Within AFQMC on cohesion (with the RPA's size correction), Rb2SnCl6 in Fm-3m is found to have a cohesive energy by AFQMC of 3.245 eV per atom and a share of the cohesive energy that comes from correlation of 33 %.

The (111) surface of Rb2KAlO3 in Cmme was studied in r²SCAN, where its ionization potential equals 2.27 eV.

Measurements on Mn2CoAl (F-43m) find a saturation moment per atom of 0.5 μB (polycrystal, 5 K, SQUID magnetometry). Mn2CoAl in F-43m was studied in r²SCAN, where its largest atomic moment equals 3.37 μB, its magnetisation equals 0.46 T, its size of the spin polarisation at Fermi level equals 71 % and its lead of parallel spins over the best other order equals -109 meV per magnetic atom.

Within r²SCAN, Mg2Mn3O7 in P-1 is found to have a bulk modulus of 141 GPa.

YMnSi in P4/nmm was studied in r²SCAN (remark: not an altermagnet), where its spin polarisation of a current along its best direction equals 0.00 %, its largest altermagnetic splitting equals 0.00 eV and its mean altermagnetic splitting equals 0.000 eV.

When Sr5B4TeO14 (P4/mnc) is measured, the volume is 12.52 Å³/atom (293 K, diffraction). Sr5B4TeO14 in P4/mnc was studied in r²SCAN, where its volume equals 12.6 Å³ per atom.

CuNbF6 in P42/mcm was studied in r2SCAN+rVV10, where its shear modulus equals 13 GPa and its Young's modulus equals 36 GPa.

Experiment gives Mg3V2O8 (Cmce) a density of 3.473 g/cm³ (orthorhombic, calculated from X-ray cell). Within r²SCAN, Mg3V2O8 in Cmce is found to have a density of 3.52 g/cm³, an energy above competing phases of -28 meV/atom and a cohesive energy of 5.70 eV/atom.

Within r²SCAN, Mn3P in I-4 is found to have a net magnetic moment of 0.00 μB per atom.

The (331) face of Th2OsSn in Fm-3m was studied in r2SCAN+rVV10 (remark: perhaps lowered by a distortion), where its surface energy equals 0.43 J/m².

Within r2SCAN+U+rVV10, tavorite LiV(PO4)F is found to have a bulk modulus of 92 GPa.

chalcopyrite CuInTe2 was studied in r2SCAN+rVV10, where its net magnetic moment equals 0.00 μB per atom.